Calculated properties

At the HSE06 level, PtRh (R-3m) shows a density of states within about 0.2 eV of the Fermi energy of 1.193 states/eV per atom and an average band velocity magnitude at E$_{F}$ of 5.404 10⁵ m/s.
According to r2SCAN, BaPb$_{2}$Te$_{3}$ (Immm) has a max. Γ phonon freq. (computed cell) of 135.8 1/cm.
According to PBEsol, CKO$_{3}$ (R-3c) has a density of states within about 0.2 eV of the Fermi energy of 1.081 states/eV per atom, a G$_{VRH}$ of 5.55 GPa, an E$_{VRH}$ of 15.07 GPa, an elastic stiffness c11 of 31.76 GPa, an elastic stiffness c12 of 14.09 GPa and an elastic stiffness c13 of 14.88 GPa.
According to PBEsol, Al3PSb2 (I-4m2) (+0.5% biaxial strain in the (110) plane) has a theoretical min. direct gap of 0.742 eV.
According to PBEsol, Al$_{2}$GaIn$_{2}$N$_{5}$ (I-4m2) has an effective mass of electrons of 0.14 m_e.
According to PET-MAD-S 1.6 (machine-learned potential), AuTi$_{2}$V (P4$_{2}$/mmc) has a G$_{VRH}$ of 73.44 GPa, an E$_{VRH}$ of 188.7 GPa, an elastic stiffness c11 of 254.0 GPa, an elastic stiffness c12 of 86.02 GPa, an elastic stiffness c13 of 87.28 GPa and an elastic stiffness c33 of 286.0 GPa.
At the PBEsol level, ClCsHORb (P1) (+0.75% biaxial strain in the (001) plane) (remark: without LO-TO splitting) shows a maximum zone-center phonon frequency (no LO-TO splitting) of 3648 1/cm.
At the optB86b-vdW level, SnSr$_{4}$Te$_{5}$ (I4/mmm) (remark: doubtful: it includes the strain energy of another functional's geometry) shows a ΔH$_{f}$ of -1.5 eV atom⁻¹.
At the PBEsol level, LaPo (Fm-3m) (remark: doubtful) shows a unit cell dimension a of 6.543 Å and a theoretical density of 8.251 g/cc.
According to r2SCAN+rVV10, RuTa$_{3}$ (P4/mmm) has a density of states within about 0.2 eV of the Fermi energy of 0.371 states/eV per atom and an average band velocity magnitude at E$_{F}$ of 6.246 10⁵ m/s.
At the PBEsol level, GaAl5Sb5As (Cm) shows a volume of 28 Å³/atom.
According to PBEsol, Cr$_{2}$FeMo (Fm-3m) (remark: not the ground state) has a density of states within about 0.2 eV of the Fermi energy of 1.219 states/eV per atom, a degree of spin polarisation around E$_{F}$ of 51.17 %, a G$_{VRH}$ of 105.3 GPa, an E$_{VRH}$ of 276.6 GPa, an elastic stiffness c11 of 363.6 GPa and an elastic stiffness c12 of 188.9 GPa.
According to HSE06, BaSe$_{2}$ (I4/mcm) (on the lattice of CaSe2) has a theoretical energy band gap of 1.7 eV.
At the r2SCAN level, Li2CdSiSeTe3 (Cm) shows a theoretical energy band gap of 1.5 eV.
According to PBEsol, Cd6SeS5 (P-62m) has a volume of 20 Å³/atom.
According to BEEF-vdW, AlInO$_{3}$ (C2/m) has an effective mass of electrons of 0.27 m_e.
According to LDA, ClK (Cmcm) has a theoretical energy band gap of 4.4 eV. As measured, ClK (rocksalt, Fm-3m) has a band gap of 8.4 eV.
At the PBEsol level, YScC (P2/m) (+2.4% uniaxial strain along [010]) (remark: without LO-TO splitting) shows a maximum zone-center phonon frequency (no LO-TO splitting) of 534 1/cm.
At the PBEsol level, La$_{2}$SrZn$_{3}$ (P4/mmm) (on the lattice of CaLa2Zn3) shows a density of states within about 0.2 eV of the Fermi energy of 0.790 states/eV per atom, a direction-averaged Drude plasma frequency of 3.755 eV, an in-plane Drude plasma frequency of 3.992 eV, a Drude plasma energy ħω_p along the c axis of 3.227 eV, a ρ$_{0λ}$ averaged over transport directions of 17.16 10⁻¹⁶ Ω m² and a basal-plane ρλ of 15.27 10⁻¹⁶ Ω m².
According to HSE06, Pb4SeTe3 (P4/mmm) has a ΔH$_{f}$ of -0.5 eV atom⁻¹.
According to SOGGA, CsF$_{7}$InLu (Amm2) (remark: doubtful) has a hole effective mass (harmonic mean over directions) of 6.015 m_e.
At the r2SCAN level, B2 RuV (-2% biaxial strain in the (111) plane) shows a unit cell dimension a of 2.968 Å, a theoretical density of 9.664 g/cc, a mean nearest-neighbour distance of 2.547 Å, a min. V–1NN distance of 2.547 Å, a maximum first-shell V–neighbour separation r$_{max}$ of 2.641 Å and a perpendicular strain ε$_{⊥}$ along the (111) normal of 2.130 %. As measured, unstrained RuV (Pm-3m) has a = 3.003 Å (polycrystal, X-ray diffraction).
At the LDA level, Pb$_{3}$Se$_{4}$ (Pbam) (remark: doubtful: it includes the strain energy of another functional's geometry) shows a ΔH$_{f}$ of -0.3 eV atom⁻¹.
According to rev-vdW-DF2, 2H-S$_{2}$Sn (+1.5% shear strain between [1-100] and [0001]) has a theoretical min. direct gap of 1.552 eV. Experimentally, unstrained S2Sn (CdI2 type, P-3m1) has a smallest direct gap of 2.88 eV (single crystal, forbidden direct transitions, optical absorption).